Calculated properties

Formula; Space group; Case; Method; Remark; Result; observed
SnMo6Si; P4/mmm, #123; -; r2SCAN meta-GGA; -; volume 15.7 Å³/atom; -
TaBiPb2O6; Pmm2, #25; -; SCAN+rVV10; -; ΔE_f -1.82 eV per atom; -
BaAl2SnO6; P4/mmm; -; mBEEF; -; ΔE_f -2.43 eV per atom; -
C18H10Cl2N2O4; P2_1/c, #14; under 4.5 GPa; r2SCAN+rVV10; -; volume 8.5 Å³/atom; C18H10Cl2N2O4 (P21/c) at ambient pressure: volume 10.73 Å³/atom (300 K, diffraction)
Sn3VS2Se6; P3m1, #156; -; PBEsol+DMFT; -; "highest long-lived on-site d-electron moment in the paramagnetic (PM) phase 1.310 μB; highest instantaneous on-site magnetic moment of the d electrons 2.073 μB; mass enhancement factor 2.245"; -
ZrHfSbAs; P3m1, #156; -; mBEEF; -; volume 21.4 Å³/atom; -
GaAl5Ni6; Cmmm, #65; -; r2SCAN meta-GGA; -; "density ρ 6.553 g/cm^3; average nearest-neighbour interatomic distance 2.476 Å; unit-cell parameter a 4.064 Å; lattice constant b 12.19 Å; c 5.696 Å; Ga-site bond length averaged over the 8 nearest neighbours 2.483 Å"; -
Ni2Rh5Ti; I4/mmm, #139; -; DFT (PBEsol); -; volume 13.0 Å³/atom; -
C4H12Br4FeP; F-43m; +2% biaxial strain in the (001) plane; SevenNet-l3i5+D3(BJ) (machine-learned potential); -; volume 14.9 Å³/atom; -
PbGe8C7; P3m1, #156; -; MS1; doubtful: it includes the strain energy of another functional's geometry; ΔE_f 0.83 eV per atom; -
Hg2V; I4/mmm, #139; -; PBEsol+DMFT; -; "highest long-lived on-site d-electron moment in the paramagnetic (PM) phase 2.818 μB; highest instantaneous on-site magnetic moment of the d electrons 3.193 μB"; -
PbSrH2O2ClBr; P3m1, #156; uniaxially strained by +0.8% along [11-20]; GLLB-SC; -; harmonic average of the effective mass of holes over crystal directions 2.272 m0; -